DFT results

Crystal & Space group & Method & Cell volume per atom [Å^3/atom] & experiment \\
\hline
zinc-blende indium antimonide & F-43m & r2SCAN+rVV10 & 34.7 & volume = 33.98 Å³/atom (diffraction) \\